Sc5O5N in C2/m / HSE06 / theoretical band-gap energy 0.0 eV
tetragonal LaCuAsF in P4/nmm, tetragonal / r²SCAN / theoretical band-gap energy 0.0 eV
CdO in P42/mnm / HSE06 / theoretical band-gap energy 1.1 eV [expt.: CdO (Fm-3m): optical gap 2.5 eV (direct)]
triclinic C16H16O14U in P-1, triclinic / r2SCAN+rVV10 / theoretical band-gap energy 1.7 eV
Mo2IrB2 in Immm / r²SCAN / theoretical band-gap energy 0.0 eV
monoclinic Mg17InAl11 in Cm, monoclinic / r²SCAN / theoretical band-gap energy 0.0 eV
trigonal CaIn2Ge2 in P-3m1, trigonal / HSE06 / theoretical band-gap energy 0.0 eV
hexagonal Ca4Cu3Zn2As5 in P63/mmc, hexagonal / r²SCAN / theoretical band-gap energy 0.1 eV
CaAl2O4 in P21/m / HSE06 / theoretical band-gap energy 6.9 eV
hexagonal Li10AuN3 in P-6m2, hexagonal / HSE06 / theoretical band-gap energy 0.8 eV
monoclinic Cs3NaAg2Bi2 in Pm, monoclinic / r2SCAN+rVV10 / theoretical band-gap energy 1.1 eV
monoclinic CoSF in P2/m, monoclinic / HSE06 / theoretical band-gap energy 2.3 eV
h-yttrium indium oxide / GW (G0W0 from r2SCAN) / theoretical band-gap energy 4.0 eV [expt.: band gap 3.8 eV (powder, diffuse reflectance edge)]
Gd(IO3)3 in P21/c / HSE06 / theoretical band-gap energy 5.0 eV
KPbFe2Br8 in C2/m / HSE06 / theoretical band-gap energy 0.1 eV
Ba2Ag3Ga5 in P-4m2 / r²SCAN / theoretical band-gap energy 0.0 eV
orthorhombic Na2IrH5 in Pnma, orthorhombic / HSE06 / theoretical band-gap energy 4.1 eV
orthorhombic ZrSe in Pnma, orthorhombic / r²SCAN / theoretical band-gap energy 0.0 eV
Ba3Cr(BO3)3 in R-3 / HSE06 / theoretical band-gap energy 4.7 eV
rhombohedral NaVSe2 in R-3m, rhombohedral / HSE06 / theoretical band-gap energy 0.9 eV
La2Cu3Zn2 in C2/m / r²SCAN / theoretical band-gap energy 0.0 eV
trigonal MnSeF in P3m1, trigonal / HSE06 / theoretical band-gap energy 0.0 eV
tetragonal Pt5InBi in P4/mmm, tetragonal / HSE06 / theoretical band-gap energy 0.0 eV
trigonal beryllium telluride (BeTe) in P-3m1, trigonal / HSE06 / theoretical band-gap energy 2.6 eV [expt.: BeTe (F-43m): band gap 2.8 eV (indirect)]
hexagonal LaNi4Ga in P-6m2, hexagonal / r²SCAN / theoretical band-gap energy 0.0 eV
trigonal Bi4SiTe7 in P-3m1, trigonal / HSE06 / theoretical band-gap energy 0.9 eV
tetragonal PZT 50/50 (Pb2ZrTiO6) in P4mm, tetragonal / HSE06 / theoretical band-gap energy 3.0 eV
monoclinic InIrCl6 in C2, monoclinic / HSE06 / theoretical band-gap energy 3.7 eV
rhombohedral CaCd2NpO6 in R3, rhombohedral / HSE06 / theoretical band-gap energy 3.8 eV
CaU2O6 in Immm / HSE06 / theoretical band-gap energy 2.6 eV
monoclinic K3La(AsO4)2 in P21, monoclinic / HSE06 / theoretical band-gap energy 6.0 eV
orthorhombic Cs2RbHgF5 in Immm, orthorhombic / HSE06 / theoretical band-gap energy 4.2 eV